Formula & Symmetry & System & Method & Remark & Result & experiment \\
\hline
GaSeS & Pmna & - & PET-MAD-S 1.6 (machine-learned potential) & without LO-TO splitting & highest Γ-point phonon frequency 401 cm-1 & - \\
orthorhombic Ca$_{3}$SiO & Imma & +2% equibiaxial strain in (001) & PET-MAD-S 1.6 (machine-learned potential) & without LO-TO splitting & highest Γ-point phonon frequency 388 cm-1 & - \\
tetragonal CaNbNO$_{2}$ & P4mm & - & GGA-PBEsol & - & theoretical bandgap 1.6 eV & CaNbNO2 (alloy, Pnma): band gap = 2.0 eV \\
rhombohedral B$_{5}$Bi$_{2}$As$_{2}$Sb & R3m & +1% equibiaxial strain in (0001) & GGA-PBEsol & - & volume 17 A^3/atom & - \\
tetragonal Ag$_{2}$ZnAsS$_{4}$ & I$\bar{4}$2m & - & r²SCAN & - & volume 22 A^3/atom & - \\
monoclinic Rb$_{2}$NaInBr$_{4}$ & P2/m & - & GGA-PBEsol & - & static dielectric constant ε$_{0}$ 10 & - \\
La2CuSi & Pmmm & - & WC & doubtful & ⟨v$_{F}$⟩ 3.231 10⁵ m/s & - \\
rhombohedral LaRhH$_{6}$ & R$\bar{3}$m & - & HSE & - & theoretical lowest direct band-gap energy E$_{dir}$ 3.272 eV & - \\
cubic Sr$_{3}$AsCl$_{3}$ & Pm$\bar{3}$m & - & PET-OMAD-S (machine-learned potential) & without LO-TO splitting & highest Γ-point phonon frequency 177 cm-1 & - \\
hexagonal Mg$_{3}$ZnGa$_{2}$Al$_{3}$ & P$\bar{6}$2m & - & GGA-PBEsol & - & density of states N(E) averaged over approximately E$_{F}$ ± 0.2 eV 0.321 states/eV per atom & - \\
cubic La$_{6}$LuScO$_{2}$ & Fm$\bar{3}$m & +1% equibiaxial strain in (001) & rMS-RPBEl & - & volume 27 A^3/atom & - \\
Au3In & Pmmn & at 3 GPa & r²SCAN & without LO-TO splitting & highest Γ-point phonon frequency 161 cm-1 & - \\
cubic TiRuAl$_{2}$ & F$\bar{4}$3m & - & GGA-PBEsol & - & heat of formation -0.6 eV/atom & - \\
orthorhombic AuCu$_{2}$Ag & Pmmm & - & r²SCAN & - & volume 14 A^3/atom & - \\
orthorhombic LaLuCo$_{2}$Si$_{2}$ & Imma & uniaxial strain ∥ [100]: +2.4% & r²SCAN & - & volume 19 A^3/atom & - \\
cubic MgLaCu$_{2}$ & Fm$\bar{3}$m & - & r2SCAN+SOC & - & density of states N(E) averaged over approximately E$_{F}$ ± 0.2 eV 0.818 states/eV per atom; ⟨v$_{F}$⟩ 4.108 10⁵ m/s & - \\
Li2Ge2AsP & Pm & - & HSE & - & theoretical bandgap 0.5 eV & - \\
wurtzite zinc telluride & P6$_{3}$mc & - & GW (G0W0 from r2SCAN) & - & theoretical bandgap 2.7 eV & ZnTe (P63mc): band gap = 2.3 eV (nanostructure, micro-photoluminescence of single nanowires at room temperature) \\
monoclinic Cs$_{3}$LaLu$_{2}$S$_{6}$ & Cm & - & HSE & doubtful & electron band mass 0.53 mₑ & - \\
tetragonal YTa$_{2}$Ge$_{2}$ & I4/mmm & - & MACE-MPA-0 (machine-learned potential) & without LO-TO splitting & highest Γ-point phonon frequency 221 cm-1 & - \\
rhombohedral Lu$_{6}$TeS$_{12}$ & R$\bar{3}$ & - & HSE & doubtful & theoretical bandgap 0.3 eV & - \\
tetragonal La$_{2}$Pt & I4/mcm & - & HSE & - & density of states N(E) averaged over approximately E$_{F}$ ± 0.2 eV 0.914 states/eV per atom; polycrystalline shear modulus in the Voigt-Reuss-Hill approximation 13.99 GPa; polycrystalline Young's modulus (Hill) 38.76 GPa; second-order elastic constant C$_{11}$ 93.11 GPa; second-order elastic constant C$_{12}$ 54.43 GPa; second-order elastic constant C$_{13}$ 38.21 GPa & - \\
tetragonal Hf$_{2}$WAg & P4/mmm & - & GGA-PBEsol & - & resistivity ρ at 300 K 23 μΩ cm & - \\
orthorhombic AsF$_{3}$ (trifluoroarsine) & Ama2 & - & BEEF-vdW & without LO-TO splitting & highest Γ-point phonon frequency 643 cm-1 & - \\